1. CuP2 (P21/c), interstitial H: r2SCAN+rVV10, against HSE06's band edges energy of the defect's acceptor level (E_VBM = 0) 0.78 eV, distance of the deepest charge transition level from the closer band edge 0.72 eV
2. BaTa4O6 (P4/mmm, No. 123): r²SCAN ΔEf -2.67 eV/atom
3. LaAcO2 (R-3m, No. 166): r²SCAN B0 88 GPa
4. MgZnPN3 (Cc, No. 9): a hybrid's calculation of manganese's light (HSE06 ΔSCF on r2SCAN+U's structure, scaled to measurement) Mn²⁺ emission energy 1.74 eV
5. Ac5RuS4 (C2/m, No. 12): r²SCAN B0 61 GPa
6. RaBiO3 (Pm-3m), (110) surface: r2SCAN+rVV10 work function Φ 4.74 eV
7. (111)-oriented Sr2ScInO4F2 surface (P21/c, No. 14): r²SCAN (remark: perhaps lowered by a distortion) specific surface energy 0.94 J m⁻²
8. (010)-oriented PtGeTe surface (Pca21, No. 29): r2SCAN+rVV10 specific surface energy 0.80 J m⁻²